DFT results

formula  symmetry  functional  result  experiment
Li2SO4  Cmcm, orthorhombic  DFT (r2SCAN)  ΔHf -2.01 eV/atom  Li2SO4 (β, P21/c): formation enthalpy = -2.1269 eV/atom
Pb2TlKS3  Pm, monoclinic  hybrid DFT (HSE06)  calculated VBM–CBM gap 1.00 eV  -
PtNiCl6  R-3, rhombohedral  r²SCAN+rVV10  bulk modulus B0 51 GPa  -
Mg2NCl  I-42d, tetragonal  DFT (r2SCAN)  ΔHf -1.28 eV/atom  -
SnSrTl2Te4  I-42m, tetragonal  hybrid DFT (HSE06)  magnetic moment 0.00 Bohr magnetons per atom  -
rhombohedral GeTe  -  rev-vdW-DF2  calculated VBM–CBM gap 0.54 eV  band gap = 0.6 eV (distorted rock salt)
Ir4TaScSi2  Amm2, orthorhombic  DFT (r2SCAN)  magnetic moment 0.00 Bohr magnetons per atom  -
Tl2GeTe2  R-3m, rhombohedral  r²SCAN+rVV10  volume per atom 31.1 Å3/atom  -